First-principles data

- YSH (P6_3/mmc, no. 194), (11-20)-plane biaxial strain: +1%: DFT-r2SCAN volume 15.4 Å³/atom
- Si7C (I-42m, no. 121): DFT-PBEsol volume 17.1 Å³/atom
- LuPd (Cmcm, no. 63): DFT-r2SCAN volume 20.8 Å³/atom; vs expt.: LuPd (Pm-3m): volume = 20.04 Å³/atom (diffraction)
- rock-salt CdS (Fm-3m), +1.5% uniaxial strain along [001]: DFT-r2SCAN volume 20.4 Å³/atom; vs expt.: unstrained CdS (F-43m): volume = 24.81 Å³/atom (diffraction)
- A15 Cr3Si: DFT-HSE06 volume 11.0 Å³/atom; vs expt.: volume = 11.81 Å³/atom (diffraction)
- Mg2CdHgTe4 (I-4, no. 82): PBEsol+D3 volume 33.2 Å³/atom
- Sn2Te3 (R-3m, no. 166): rVV10 volume 33.3 Å³/atom
- Lu3ScHf2C4 (C2): DFT-r2SCAN volume 16.4 Å³/atom
- MnCN2 (P-6m2, no. 187): AM05 volume 11.1 Å³/atom
- ZrSi2CGe2 (Imm2, no. 44), (100)-plane biaxial strain: +1.5%: DFT-r2SCAN volume 19.1 Å³/atom
- GeS2 (I-42d, no. 122), (001)-plane biaxial strain: -1.5%: DFT (LDA) (remark: doubtful: it relaxed to a cell whose proportions differ from the given one's by over 8%) volume 21.4 Å³/atom; vs expt.: unstrained GeS2 (I-42d): volume = 22.88 Å³/atom (diffraction)
- Ga4AlP4As (Imm2, no. 44), (010)-plane biaxial strain: -1.6%: MACE-MPA-0 (machine-learned potential) volume 20.9 Å³/atom
- PbPtO4 (P2/m): MACE-MPA-0 (machine-learned potential) volume 13.2 Å³/atom
- CsRb3Sr2Ca2As4 (Fmm2, no. 42): DFT-PBEsol volume 36.6 Å³/atom
- Ti3CrN4 (Pm-3m): DFT-PBEsol volume 9.1 Å³/atom
- LaInSe2 (Pmn2_1, no. 31): PET-OMat-S (machine-learned potential) volume 27.4 Å³/atom
- SbNTe (P2_1/c, no. 14), (001)-plane biaxial strain: +1%: HSE06+D3(BJ) volume 32.9 Å³/atom
- CdSn2Se2Te (P3m1, no. 156), (0001)-plane biaxial strain: -3%: DFT-r2SCAN volume 27.0 Å³/atom
- Si5GeSn4 (R3m, no. 160), under 4 GPa pressure: DFT-r2SCAN volume 24.6 Å³/atom
- NaOsF6 (R-3m, no. 166): r2SCAN+D3(BJ) volume 13.2 Å³/atom
- CaYIr4 (F-43m), +3% biaxial strain in the (001) plane: WC volume 18.1 Å³/atom
- FePt2Zn (P4/mmm, no. 123): optB88-vdW volume 14.3 Å³/atom
- Ir5Rh3 (P4/mmm): DFT-PBEsol volume 13.8 Å³/atom
- Z-phase TaCrN (P4/nmm), -0.5% biaxial strain in the (100) plane: MACE-MPA-0 (machine-learned potential) volume 11.1 Å³/atom
- OsO2 (Pa-3, no. 205): DFT-r2SCAN volume 9.7 Å³/atom; vs expt.: OsO2 (P42/mnm): volume = 10.75 Å³/atom (diffraction)
- Hg2Zn3S4Se (I-4m2, no. 119): PET-MAD-S 1.6 (machine-learned potential) volume 22.6 Å³/atom
- TaNb2P3 (I4_1md, no. 109): HISS volume 15.5 Å³/atom
- SnGe (R-3m), at 2 GPa: DFT-r2SCAN volume 28.1 Å³/atom
- ScPdCoIn (F-43m, no. 216): DFT (LDA) (remark: doubtful) volume 15.3 Å³/atom
- PbSnSSe (R-3m, no. 166), (0001)-plane biaxial strain: -3%: PET-MAD-S 1.6 (machine-learned potential) volume 26.4 Å³/atom
- CoZnSn2O6 (R3): BEEF-vdW volume 12.0 Å³/atom
- Ca2MoO5 (C2, no. 5): DFT-HSE06 volume 15.1 Å³/atom